Computed values

Formula & Space group & System & observed & Theory & Remark & Result \\
\hline
Hf$_{3}$Rh$_{4}$V & I4/mmm, No. 139 & on the lattice of Nb3VRh4 & - & r2SCAN meta-GGA & doubtful & maximum local spin moment 1.977 Bohr magnetons \\
CoLa$_{4}$N$_{4}$Pd & Cmmm, No. 65 & - & - & HSE06 hybrid DFT & - & maximum local spin moment 1.832 Bohr magnetons \\
HoNi3B2 & P6/mmm, hexagonal & - & - & PBEsol+SOC & not the ground state & maximum local spin moment 3.500 Bohr magnetons; max. abs. orbital moment on a single atom 4.119 Bohr magnetons \\
C$_{6}$H$_{8}$Cl$_{6}$Cu$_{2}$N$_{4}$ & P$\bar{1}$, No. 2 & -2.4% biaxial strain in the (001) plane & - & r²SCAN+D3(BJ) & not the ground state & maximum local spin moment 0.580 Bohr magnetons; energy relative to the unstrained structure 2.087 meV atom⁻¹; half-trace of the in-plane stress tensor (compression negative) -1.113 GPa \\
F$_{6}$MnSn & P$\bar{1}$, No. 2 & - & - & HSEsol & - & maximum local spin moment 4.446 Bohr magnetons \\
Co2PdSiO4 & Fmm2 & +3% biaxial strain in the (001) plane & - & HSE06 hybrid DFT & - & maximum local spin moment 2.648 Bohr magnetons \\
β-O & R-3m & at 1 GPa & - & optB88-vdW & - & maximum local spin moment 1.000 Bohr magnetons \\
Mg6MnO8 & Fm-3m & -0.5% uniaxial strain along [001] & - & PBE0-1/3 & - & maximum local spin moment 3.040 Bohr magnetons \\
epsilon-triiron nitride & - & spins parallel & Fe3N (P6322): ordered moment = 2 μB (powder, for Fe, SQUID magnetometry) & HSE06 hybrid DFT & - & maximum local spin moment 3.016 Bohr magnetons \\
Gd$_{6}$O$_{12}$Ta & R$\bar{3}$, No. 148 & - & - & HSE06 hybrid DFT & - & maximum local spin moment 6.837 Bohr magnetons \\
C$_{10}$H$_{14}$FeN$_{4}$O$_{12}$ & P$\bar{1}$, No. 2 & at 8 GPa & - & PBEsol+SOC & - & maximum local spin moment 3.674 Bohr magnetons; max. abs. orbital moment on a single atom 0.088 Bohr magnetons \\
MoAg2 & Immm & - & - & GGA-PBEsol & doubtful & maximum local spin moment 0.704 Bohr magnetons \\